cubic perovskite BaRuO3 (Pm-3m) / PBEsol (remark: doubtful) / volume per atom: 12.6 Å³ per atom; vs measured: BaRuO3 (R-3m): volume 13.78 Å³/atom (diffraction)
omega-tungsten diboride / PBE / volume per atom: 9.2 Å³ per atom; vs measured: volume 8.91 Å³/atom (diffraction)
CHfSiSn (P3m1) / PBE / volume per atom: 18.3 Å³ per atom
NiO8Ta2Zn2 (C2/c) / PBE+U / volume per atom: 11.5 Å³ per atom
HfO6Ta2 (I4/mmm) / MACE-MPA-0 (machine-learned potential) / volume per atom: 10.6 Å³ per atom
AsGaInP (Pm), -3% (100) biaxial strain / PET-OMat-S (machine-learned potential) / volume per atom: 24.0 Å³ per atom
AgCoSi2 (Pmn21) / MACE-MPA-0 (machine-learned potential) / volume per atom: 14.1 Å³ per atom
skutterudite LaP12Ru4, -2.4% (111) biaxial strain / PBEsol / volume per atom: 14.7 Å³ per atom
IrRh2Sn (I4/mmm), +1.2% [001] uniaxial strain / PBE / volume per atom: 15.8 Å³ per atom
BaAl2PbO6 (R32) / PBE / volume per atom: 11.7 Å³ per atom
B4Cr4Y (Ccce) / PBE / volume per atom: 10.8 Å³ per atom
LiSi2 (P-3m1) / PET-OMAD-S (machine-learned potential) / volume per atom: 17.5 Å³ per atom
Ir2PdPtSi4 (Pm), +0.8% (001) biaxial strain / r2SCAN / volume per atom: 14.8 Å³ per atom
Cl3KNa2 (Immm) / LDA / volume per atom: 23.1 Å³ per atom
B1 rubidium hydride / PBEsol / volume per atom: 26.0 Å³ per atom; vs measured: volume 27.35 Å³/atom (298 K, diffraction)
vacancy-ordered double perovskite Cl6Rb2W, -1% (111) biaxial strain / revPBE / volume per atom: 31.7 Å³ per atom; vs measured: unstrained Cl6Rb2W (Fm-3m): volume 27.42 Å³/atom (293 K, diffraction)
GeIr2Ni6Si3 (Pm) / PBEsol / volume per atom: 11.6 Å³ per atom
ordered Sn0.5Ge1.5Pb (I-4m2), -0.75% (001) biaxial strain / PBE / volume per atom: 32.1 Å³ per atom
CaLa (P4/mmm) / PBE / volume per atom: 39.3 Å³ per atom
Al6C10Hf3Nb3 (P3m1), under 10 GPa pressure / PET-OMat-S (machine-learned potential) / volume per atom: 11.2 Å³ per atom
SmOs3Pb2 (P6/mmm), at 3 GPa / PBEsol / volume per atom: 20.0 Å³ per atom
In2Ga3P2As3 (Imm2) / PET-OMat-S (machine-learned potential) / volume per atom: 24.8 Å³ per atom
LiNbO7Se2 (Cmcm) / PBE+D3(BJ) / volume per atom: 13.4 Å³ per atom
Ni2PtRu2Si10 (R3m) / vdW-DF-C09 / volume per atom: 14.7 Å³ per atom
tin(IV) iodide (SnI4) (P-43m) / LDA / volume per atom: 40.2 Å³ per atom; vs measured: SnI4 (Pa-3): volume 46.07 Å³/atom (diffraction)
Mo5N6Ta (C2/m), under 2 GPa pressure / PBE / volume per atom: 10.2 Å³ per atom
In8Ni4Y (I4/mmm) / PBE / volume per atom: 19.1 Å³ per atom
Cl4CuGa (Cmmm), under 6 GPa pressure / rev-vdW-DF2 / volume per atom: 18.9 Å³ per atom; vs measured: Cl4CuGa (P-42c) at ambient pressure: volume 24.90 Å³/atom (288 K, diffraction)
As5Ga5InP (Cm), +1.5% (010) biaxial strain / GFN1-xTB (tight binding) / volume per atom: 24.4 Å³ per atom
BaLiAgGeSe4 (I-4), +1% uniaxial strain along [001] / PBEsol / volume per atom: 25.5 Å³ per atom
HfO6SnSr2 (Fm-3m) / PBEsol / volume per atom: 13.6 Å³ per atom
K4ZnSb2 (C2221) / r2SCAN / volume per atom: 39.2 Å³ per atom